Computed values

According to DFT-HSE06, Sn2MnSe3S3 (Cm) (+0.5% biaxial strain in the (001) plane) has a largest local magnetic moment (spin contribution) of 3.724 Bohr magnetons.

According to DFT-PBEsol, KGdTe4 (P4/nbm, no. 125) has a largest local magnetic moment (spin contribution) of 6.760 Bohr magnetons.

At the DFT-HSE06 level, Ba3FeTa2O9 (P-3m1, no. 164) ((0001) biaxial strain, ε = -3%) shows a largest local magnetic moment (spin contribution) of 3.697 Bohr magnetons.

At the vdW-DF level, CuAs2O6 (P-1, no. 2) (ε = -2.4% along [010], all other strain components zero) shows a largest local magnetic moment (spin contribution) of 0.560 Bohr magnetons.

At the DFT-PBEsol level, Mn3Fe7Co2Pd2 (P4mm, no. 99) (in the unit cell of Mn3Fe7Pt2Pd2) (remark: doubtful: the cells may be in different spin or electronic states, so their differences needn't come from the stated change) shows a largest local magnetic moment (spin contribution) of 2.987 Bohr magnetons.

At the DFT-HSE06 level, Cd2EuSb2 (P-3m1) shows a largest local magnetic moment (spin contribution) of 6.727 Bohr magnetons.

At the LMBJ level, Cu2MnHfS4 (I-42m, no. 121) shows a largest local magnetic moment (spin contribution) of 4.226 Bohr magnetons.

According to r2SCAN+rVV10, Cs2FeF5 (P4/mmm, no. 123) has a largest local magnetic moment (spin contribution) of 4.117 Bohr magnetons.

At the HISS level, ErPSe4 (I41/amd) shows a largest local magnetic moment (spin contribution) of 2.998 Bohr magnetons.

According to HSEsol, infinite-layer YNiO2 (remark: doubtful) has a largest local magnetic moment (spin contribution) of 0.912 Bohr magnetons.

According to DFT-PBEsol, NaMnVF6 (P312, no. 149) has a largest local magnetic moment (spin contribution) of 4.425 Bohr magnetons.

According to DFT-PBEsol, rock-salt NiO (collinear AFM, moments changing sign from one (111) plane to the next) has a largest local magnetic moment (spin contribution) of 1.289 Bohr magnetons and an energy with respect to the ferromagnetically initialized state of -262.1 meV per Ni atom. In the lab, NiO (rocksalt (cubic), antiferromagnetic, Fm-3m) shows an ordered moment of 1.77 μB (for Ni).

At the DFT-r2SCAN level, MnTcF6 (Fm-3m, no. 225) (collinear AFM, moments changing sign from one (001) plane to the next) shows a largest local magnetic moment (spin contribution) of 4.581 Bohr magnetons and an E − E_FM (FM-initialized reference) of -2.34 meV per Mn atom.

According to sX-LDA, VSn3S7Se (P3m1) has a largest local magnetic moment (spin contribution) of 1.973 Bohr magnetons.

According to DFT-HSE06, Ba2CuSi2O7 (P-421m) (at 6 GPa) has a largest local magnetic moment (spin contribution) of 0.780 Bohr magnetons.

According to HSEsol, ordered PuSe0.25S0.75 (Pm-3m, no. 221) ((001) biaxial strain, ε = +0.8%) has a largest local magnetic moment (spin contribution) of 5.130 Bohr magnetons.